{"formula": "cotunnite-type Br₂Pb", "xc": "DD-r2SCANH with spin-orbit coupling", "theoretical E_gap [eV]": 3.9, "experimental value": "optical gap 3.97 eV (8 K, polarized reflectance)"}
{"formula": "Ce2SbON", "sg": "Cmme", "case": "temperature: 300", "xc": "Boltzmann equation in r2SCAN", "Tr(κL)/3 at 300 K from DFT (r2SCAN) and the Boltzmann transport equation [W/(m·K)]": 6.87}
{"formula": "INbO₂", "sg": "Ama2", "xc": "r2SCAN", "electron density-of-states effective mass [m_e]": 0.95, "lightest principal electron mass [m_e]": 0.39, "maximum directional electron effective mass [m_e]": 5.44, "CB to CB+1 separation ΔE at the CBM k-point [eV]": 0.41, "hole DOS mass [m_e]": 1.80, "lowest hole effective mass in any crystal direction [m_e]": 0.46}
{"formula": "ZrTi3C2F4", "sg": "Pm", "xc": "r2SCAN+rVV10, for the best-conducting or the mean polarisation", "lowest plasmon energy ħω_p (highest-conductivity or averaged polarization) [eV]": 11.21}